Co1 O1 Pt1 Se1(11-20) surface (#160), film thickness 4.6 Å by DFT-PBEsol => DOS within ~0.2 eV of E<sub>F</sub> 0.931 states/eV per atom
Ga1 In2 P2 Sb1 (#156) by DFT-PBE => bulk modulus K 51 GPa
Pd2 Rh1, (0001)-cut slab, approx. thickness: 14 Å, orientation: {111} (parent cubic basis), substitution: Cu for outermost Pd by DFT-PBEsol (remark: doubtful: the smearing may have much effect on the result) => DOS within ~0.2 eV of E<sub>F</sub> 1.831 states/eV per atom, max. atomic spin moment m<sub>s</sub> 0.000 μB
rocksalt zirconium nitride (#225), neutral oxygen interstitial defect (O<sub>i</sub>), N-rich environment, 32 atoms per supercell by DFT-PBE => energy of formation -0.13 eV
rhombohedral bismuth selenide (#166), free-standing 2D crystal, 3 layers thick by DFT (LDA) => conduction-band effective mass 0.09 m0
Cd1 Hg3 S3 Se3 Zn2 (#157), neutral vacancy on the sulfur sublattice (VS) (next to 1 Cd and 3 Hg), supercell size: 36 atoms by DFT (r2SCAN) => avg. 1NN radial relaxation around the defect (+ outward, − inward) -0.329 Å, maximum host-atom displacement Δr<sub>max</sub> 0.797 Å
KCrS2 (R-3m), (11-20) surface, 3.6 Å film by DFT (LDA) (remark: doubtful: it includes the strain energy of another functional's geometry) => surface energy 0.60 J/m2
Al1 Ga1 N2(11-20) surface (#160), film thickness 6.3 Å by DFT (r2SCAN) => conduction band minimum below the vacuum level 3.47 eV
Cu1 Te2 Y1(11-20) surface (#156), film thickness 6.4 Å by DFT-PBEsol => average nearest-neighbor distance 2.646 Å, slab thickness between the outermost nuclei 4.673 Å, minimum nearest-neighbour distance 2.515 Å
Hf3 S1 Se5 (#156), neutral hydrogen interstitial defect (H<sub>i</sub>), supercell size: 36 atoms by DFT-PBE (remark: doubtful: the moment doesn't fit the electron count, so bands are partly filled on this k-mesh) => total spin moment per cell 0.747 μB, max. atomic spin moment m<sub>s</sub> 0.175 μB
ThCu2Si2 (I4/mmm) by AM05 => DOS within ~0.4 eV of E<sub>F</sub> 0.306 states/eV per atom
full-Heusler VMn<sub>2</sub>Si(110) surface, film thickness 5.9 Å by DFT-PBE (remark: doubtful: it includes the strain energy of another functional's geometry) => surface energy 2.69 J/m2
Sb4 Se1 Te5 (#10), free-standing 2D crystal, 3 layers thick by r2SCAN+D3(BJ) => conduction-band effective mass 0.10 m0
C2 Si1 Sn1(11-20) surface (#160), film thickness 5.0 Å by DFT-PBEsol => surface energy 1.95 J/m2
MgZnO2 (Pmn21), (100) surface, 9.9 Å film by DFT-PBE => IP 5.76 eV
C2 Nb1 Ta1(11-20) surface (#187), film thickness 11.0 Å by DFT-PBE => DOS within ~0.2 eV of E<sub>F</sub> 0.314 states/eV per atom
lithium aluminum disulfide (LiAlS<sub>2</sub>) (#160) by DFT-PBEsol => mean atomic volume 19.6 A^3/atom
C1 Ge1 Pb2 (#160) by PET-MAD-S 1.6 (machine-learned potential) => mean atomic volume 25.3 A^3/atom
PtInAl (F-43m), (110) surface, 6.6 Å film by DFT-PBE (remark: doubtful) => DOS within ~0.2 eV of E<sub>F</sub> 0.566 states/eV per atom
Cd3SSeTe (P3m1), Cl substituting for S (site 2 of 2), 1 in 6 by DFT (r2SCAN) (remark: doubtful) => total spin moment per cell 0.482 μB, max. atomic spin moment m<sub>s</sub> 0.022 μB
carbon (C) (#166) by DFT (LDA) => mean atomic volume 9.0 A^3/atom [lab value: C (Fd-3m): volume = 5.67 Å³/atom (293 K, diffraction)]
bismuth tellurochloride (BiTeCl) (#186), free-standing 2D crystal, 1-layer by PBE+D3(BJ) (remark: doubtful) => conduction band minimum below the vacuum level 4.97 eV
Bi2 S3 Sb2 Se3 (#6) by PET-MAD-S 1.6+D3(BJ) (machine-learned potential) => G<sub>Hill</sub> 21.08 GPa, aggregate Young's modulus Y (VRH) 53.19 GPa, highest Gamma-point phonon wavenumber of the calculated cell 261.6 cm-1, Poisson's ratio (Voigt–Reuss–Hill average) 0.262
Al1 N2 Sc1(010) surface (#8), film thickness 5.1 Å by DFT-PBEsol => IP 4.19 eV
Mo1 Te4 W1 (#164), tellurium-site bismuth (BiTe) (site 3 of 4), substitution level 1/24 by DFT (r2SCAN) (remark: doubtful: it includes the strain energy of another functional's geometry) => substitution energy E<sub>sub</sub> 1.53 eV
t-hafnium oxide(100) surface, film thickness 8.8 Å by DFT (LDA) => IP 5.42 eV
As1 In3 P2 (#25), phosphorus-site selenium (SeP) (site 3 of 3), substitution level 1/8 by DFT-PBEsol => theoretical E<sub>LUMO</sub> − E<sub>HOMO</sub> 0.000 eV
Ge1 Si5(11-20) surface (#156), hydrogen-terminated film, 3.9 Å thick by DFT-PBEsol => conduction band minimum below the vacuum level 3.00 eV
cotunnite (PbCl2) (Pnma) by PET-MAD-S 1.6 (machine-learned potential) => mean atomic volume 26.8 A^3/atom [lab value: volume = 25.91 Å³/atom (diffraction)]
B2 In1 N3 (#156), indium-site tin (SnIn) (site 2 of 2), substitution level 1/8 by DFT (LDA) (remark: doubtful: it includes the strain energy of another functional's geometry) => substitution energy E<sub>sub</sub> 0.52 eV
Ge5 Si3 (#215) by DFT-PBE => mean atomic volume 22.6 A^3/atom
Ge2 Se1 Sn1 Te2(010) surface (#8), film thickness 4.2 Å by DFT-PBEsol => average nearest-neighbor distance 2.693 Å, slab thickness between the outermost nuclei 2.289 Å, minimum nearest-neighbour distance 2.551 Å